We ran LDA on Mg2PbSnS4 (Cmmm) and found that its volume is 21.0 Å³ per atom.
We ran PBEsol on orthorhombic Ge1 Pd1 Pt1 Si1 (Pmc2₁) (under uniaxial strain of +0.8% in the [001] direction) and found that its volume is 15.4 Å³ per atom.
When trigonal Mg1 O5 Zn4 (P3m1) is calculated with rigid-ion Morse (force field), the volume is 11.7 Å³ per atom.
We ran optB88-vdW on 2H-WSe₂ (under 3 GPa pressure) and found that its volume is 20.4 Å³ per atom. In experiments on WSe2 (P63/mmc) at ambient pressure, the volume is 20.26 Å³/atom (diffraction).